First-principles data

| Formula | Symmetry | Theory | Calculated band gap E_g [eV] | measured |
|---|---|---|---|---|
| CdGe3Te4 | R3m | DFT-HSE06 | 0.0 | - |
| Zn3BeS4 | P63mc | DFT-HSE06 | 4.0 | - |
| Pb2MgWO6 | Pa-3 | DFT-r2SCAN | 2.8 | - |
| CaV2O6 | Pmn2_1 | DFT-HSE06 | 2.2 | - |
| BaAl2Ge2 | I4/mmm | DFT-PBEsol | 0.0 | - |
| MgP8N14 | Cmcm | DFT-HSE06 | 5.3 | - |
| Sr3LaBi3 | Cc | DFT-HSE06 | 1.0 | - |
| K2NiP2 | Cmcm | DD-RSH-CAM | 2.6 | - |
| BaPd2Sb2 | P4/nmm | DFT-r2SCAN | 0.0 | - |
| Zr2Ti2Mo | R-3m | DFT-r2SCAN | 0.0 | - |
| NiWO(PO4)2 | Pnma | r²SCAN+U | 2.2 | - |
| CeThO4 | R-3m | DFT-HSE06 | 3.6 | - |
| Ti2Co4BeSi | I4_1/amd | DFT-r2SCAN | 0.0 | - |
| ordered Hg0.5Cd0.25Zn0.25Se0.25S0.75 | P1 | DFT-HSE06 | 1.3 | - |
| In2AlF9 | P321 | TASK | 7.3 | - |
| SnSO4 | P-1 | DFT-HSE06 | 4.5 | - |
| MgAl3ZrN5 | R3m | DFT-r2SCAN | 2.1 | - |
| NaHgCdInTe4 | I-4 | DFT-HSE06 | 1.1 | - |
| NiRh2O4 | Imma | r²SCAN+U | 1.1 | - |
| Sr3Sn2O5S2 | I4/mmm | DFT-HSE06 | 2.3 | - |
| Be3Al2Si6O18 | P6/mcc | DFT-r2SCAN | 6.1 | band gap 8.9 eV (single crystal, 300 K, estimate from VUV reflection and luminescence excitation spectra) |
| NH4GeBO4 | Pna2_1 | DFT-HSE06 | 6.3 | - |
| ordered RbGa0.5Al0.5Sn2 | P2_1 | DFT-HSE06 | 0.9 | - |
| LiO | C2/m | DFT-r2SCAN | 0.5 | LiO (P63/mmc): optical gap 3.0 eV (powder, 295 K, UV/Vis diffuse reflectance) |